Crystal & Symmetry & System & lab value & Theory & Remark & Theoretical VBM–CBM gap [eV] \\
\hline
Ba$_{4}$Ga$_{4}$SnSe$_{12}$ & P$\bar{4}$2$_{1}$c & on the r2SCAN+rVV10 structure & band gap = 2.16 eV (tetragonal) & HSE06 & - & 2.43 \\
B1 sodium chloride & - & on the r2SCAN structure & band gap = 9.1 eV & HSE06 & - & 6.55 \\
chalcopyrite copper aluminum ditelluride & - & on the r2SCAN+rVV10 structure & band gap = 2.06 eV (approximate) & an optimally tuned hybrid with spin-orbit coupling & - & 2.20 \\
rhombohedral cesium germanium chloride & R3m & on the r2SCAN+rVV10 structure & - & an optimally tuned hybrid with spin-orbit coupling & - & 3.31 \\
ZB gallium arsenide & - & on the r2SCAN structure & band gap = 1.42 eV (zincblende, 298 K) & GLLB-SC & - & 0.98 \\
rock-salt lithium hydride & - & - & - & AM05 & - & 2.73 \\
monoclinic thallium gallium diselenide & - & - & band gap = 1.93 eV & optB86b-vdW & it relaxed far from the starting structure & 1.20 \\
beryllium hexaaluminate (BeAl$_{6}$O$_{10}$) & P2$_{1}$/c & - & - & HSE06 & - & 7.46 \\
titanite-type CaSi$_{2}$O$_{5}$ & C2/c & - & - & PBE+D3 & - & 5.01 \\
cesium antimony iodide (Cs$_{3}$Sb$_{2}$I$_{9}$) & P$\bar{3}$m1 & - & band gap = 1.95 eV (layered polymorph, powder, UV-vis reflectance) & HSEsol & - & 1.82 \\
defect chalcopyrite CdIn2Te4 & I-4 & on the r2SCAN+rVV10 structure & band gap = 1.15 eV (293 K, indirect, unpolarized, optical absorption) & B3LYP & - & 1.92 \\
sillenite Bi$_{12}$GeO$_{20}$ & - & on the r2SCAN structure & band gap = 3.25 eV (optical) & evGW0 & - & 3.92 \\
lanthanum copper oxysulfide (LaCuOS) & P4/nmm & on the r2SCAN structure & band gap = 3.1 eV (298 K) & an optimally tuned hybrid with spin-orbit coupling & - & 3.17 \\
monoclinic Cu2GeS3 & Cc & - & band gap = 1.59 eV (exciton photoluminescence) & BEEF-vdW & - & 0.12 \\
wurtzite magnesium telluride & - & - & band gap = 3.49 eV (β, wurtzite, direct) & HSE06+D3 & - & 3.56 \\
α-antimony tetroxide & - & - & band gap = 3.26 eV (powder, UV-vis absorption at room temperature) & r2SCAN0 & - & 4.55 \\
defect chalcopyrite HgGa2Se4 & I-4 & on the r2SCAN+rVV10 structure & band gap = 1.95 eV (defect chalcopyrite, 298 K) & HISS & - & 2.25 \\
2H-zinc sulfide & - & - & band gap = 3.91 eV (2H, 2 K, gap at Gamma) & HSE06 & - & 3.35 \\
schafarzikite (FeSb$_{2}$O$_{4}$) & - & - & - & r2SCAN0 & - & 2.91 \\
C12A7 (Ca$_{12}$Al$_{14}$O$_{33}$) & I$\bar{4}$ & on the r2SCAN structure & Ca12Al14O33 (I-43d): band gap = 7.0 eV (stoichiometric insulating C12A7, approximate) & r2SCANh & - & 2.96 \\
Ba$_{3}$GeS$_{5}$ & Pnma & - & band gap = 3.0 eV (orthorhombic, single crystal) & r2SCAN & - & 2.53 \\
InSb$_{2}$Se$_{4}$Br & C2/m & on the r2SCAN+rVV10 structure & band gap = 1.35 eV (UV-vis diffuse reflectance) & G0W0@HSE06 & - & 1.84 \\
A15 V$_{3}$Ge & - & - & band gap = 0 eV (A15, a metal, no gap) & MS2 & - & 0.00 \\
CsGeI3 & R3m & on the r2SCAN+rVV10 structure & band gap = 1.6 eV & G0W0@r2SCAN & - & 1.44 \\
NaInSe2 & R-3m & - & - & r2SCANh & - & 2.02 \\
monoclinic potassium chlorate & - & - & band gap = 8.0 eV (reflection and photoemission yield spectra) & PBE0 & - & 8.14 \\
RuIn$_{3}$ & P4$_{2}$/mnm & on the r2SCAN structure & - & PBEsol-1/2 & - & 0.78 \\
lead sesquioxide (Pb$_{2}$O$_{3}$) & P2$_{1}$/c & on the r2SCAN structure & - & an optimally tuned hybrid with spin-orbit coupling & - & 2.08 \\
CdI2-type MgI2 & P-3m1 & - & - & HSE06+D3 & - & 4.40 \\
hydrogen trititanate (Ti$_{3}$O$_{5}$(OH)$_{2}$) & C2/m & - & Ti3O5(OH)2 (layered trititanate, C2/m): band gap = 3.65 eV (nanostructure, UV-vis diffuse reflectance) & r2SCANh & - & 4.52 \\
SrIn2O4 & Pnma & - & band gap = 3.6 eV (tunnel structure) & HSEsol & - & 3.60 \\
pyrite iron disulfide & - & - & - & rev-vdW-DF2 & - & 0.34 \\